First-principles data

compound	space group	case	experiment	method	result
InSn	No. 123	under uniaxial strain of +1% in the [100] direction	-	SevenNet-0 (machine-learned potential)	ΔE vs. the undeformed cell 0.094 meV atom⁻¹; uniaxial stress (tension positive) 0.101 GPa
MgSr2Al7	P-4m2	-	-	WC	calculated bandgap energy 0.00 eV
Ti2Pt2GeSi	No. 160	-1% isotropic strain within the (0001) plane	-	r²SCAN	unit cell dimension a 4.134 angstrom; lattice parameter c 41.26 angstrom; crystallographic density D_x 9.570 g/cm3; average nearest-neighbor distance 2.537 angstrom; shortest Ge–X distance (X in the first shell) 2.550 angstrom; largest Ge–ligand distance in the first coordination shell 2.599 angstrom
Y2BiO2	No. 139	under uniaxial strain of +1.5% in the [100] direction	-	HSE06	DOS within ~0.2 eV of E_F 0.101 states/eV per atom; uniaxial stress (tension positive) 1.381 GPa
cubic perovskite BZO	-	-	volume = 14.73 Å³/atom (diffraction)	optB88-vdW	atomic volume 15.2 Å³/atom
WHf2O6	C2	-	-	GGA-PBEsol	Γ-point frequency of the computational cell's topmost phonon branch 989.3 cm⁻¹
SrCdSi	No. 119	-	-	GGA-PBEsol	elastic stiffness c33 116.0 GPa; elastic stiffness c44 29.16 GPa; direction-averaged Drude plasma frequency 3.194 eV; ħω_p,ab 3.468 eV; unscreened plasma frequency along c 2.559 eV; ⟨ρλ⟩ (orientational average) 22.12 10⁻¹⁶ Ω m²
germanium monophosphide	No. 160	-	-	LDA	DOS within ~0.2 eV of E_F 0.060 states/eV per atom